| Crystal | Space group | Case | Functional | Remark | Result | observed |
|---|---|---|---|---|---|---|
| AlGaTe2 | Cm | - | rVV10 | doubtful | mean electron effective mass 0.25 m_e | - |
| cadmium(II) selenide | No. 194 | starting from the NiAs-type structure | SCAN+rVV10 | - | volume 23.0 Å³/atom | CdSe (P63mc): volume 28.05 Å³/atom (diffraction) |